{"compound": "CoTe7S7O29(SO3)", "space_group": "P1, no. 1", "method": "r2SCAN meta-GGA", "formation energy [eV per atom]": -1.0}
{"compound": "Sr16Sc7GaW8O48", "space_group": "P-1", "method": "HSE06 hybrid DFT", "formation energy [eV per atom]": -2.9}
{"compound": "CuHg2AlSe4", "space_group": "Pmn2_1, no. 31", "method": "HSE06+D3", "formation energy [eV per atom]": -0.5}
{"compound": "BiCu3Se4", "space_group": "I-42m", "method": "r2SCAN meta-GGA", "formation energy [eV per atom]": -0.2}
{"compound": "NiAs-type vanadium phosphide", "method": "r2SCAN+rVV10", "formation energy [eV per atom]": -0.9, "measured": "formation enthalpy -255.2 kJ/mol (298 K, relative to red phosphorus)"}
{"compound": "Co14Al", "space_group": "P4_2/mnm, no. 136", "method": "r2SCAN meta-GGA", "formation energy [eV per atom]": 0.0}
{"compound": "Ca4NF5", "space_group": "P2/m, no. 10", "method": "r2SCAN+rVV10", "formation energy [eV per atom]": -3.5}
{"compound": "Er3Rh3Ga8", "space_group": "Immm, no. 71", "method": "r2SCAN meta-GGA", "formation energy [eV per atom]": -0.8}
{"compound": "SrMg3Ga2", "space_group": "C2/m, no. 12", "method": "r2SCAN meta-GGA", "formation energy [eV per atom]": -0.3}
{"compound": "rubidium tin bromide", "space_group": "Pnma, no. 62", "method": "r2SCAN+rVV10", "formation energy [eV per atom]": -1.3}
{"compound": "NaCdGe", "space_group": "P2_1/c, no. 14", "method": "r2SCAN meta-GGA", "formation energy [eV per atom]": -0.1}
{"compound": "Pb15CoTe24", "space_group": "P1, no. 1", "method": "r2SCAN+rVV10", "formation energy [eV per atom]": -0.3}
{"compound": "digallium pentatelluride", "space_group": "I4/m, no. 87", "method": "r2SCAN meta-GGA", "formation energy [eV per atom]": -0.3}
{"compound": "CaCoGeO4", "space_group": "Pnma", "method": "r2SCAN+U", "formation energy [eV per atom]": -2.2}
{"compound": "Ti5Nb3", "space_group": "Pmm2, no. 25", "method": "r2SCAN meta-GGA", "formation energy [eV per atom]": 0.1}
{"compound": "Tb4P3", "space_group": "R-3m, no. 166", "method": "r2SCAN+D4", "formation energy [eV per atom]": -1.6}
{"compound": "LaBN", "space_group": "Cmcm, no. 63", "method": "r2SCAN meta-GGA", "formation energy [eV per atom]": -1.2}
{"compound": "Zr2Cu", "space_group": "C2/m, no. 12", "method": "r2SCAN meta-GGA", "formation energy [eV per atom]": -0.1, "measured": "Zr2Cu (I4/mmm): formation enthalpy -32.85 kJ/mol (high-temperature calorimetry)"}
{"compound": "BaMgCdSe3", "space_group": "Cmcm, no. 63", "method": "r2SCAN+rVV10", "formation energy [eV per atom]": -1.5}
{"compound": "Ag32Sn7TcSe32", "space_group": "Cm, no. 8", "method": "r2SCAN+rVV10", "formation energy [eV per atom]": -0.2}
{"compound": "cubic PbTiO3", "space_group": "Pm-3m", "method": "r2SCANh", "formation energy [eV per atom]": -2.5, "measured": "PbTiO3 (macedonite, P4mm): formation enthalpy -1198.7 kJ/mol (298.15 K)"}
{"compound": "Mn4Fe3Al", "space_group": "Immm, no. 71", "method": "r2SCAN meta-GGA", "formation energy [eV per atom]": -0.1}
{"compound": "Sr2BeO3", "space_group": "Cmce", "method": "r2SCAN meta-GGA", "formation energy [eV per atom]": -3.0}
{"compound": "RbZnAs", "space_group": "P-6m2, no. 187", "method": "r2SCAN+rVV10", "formation energy [eV per atom]": -0.6}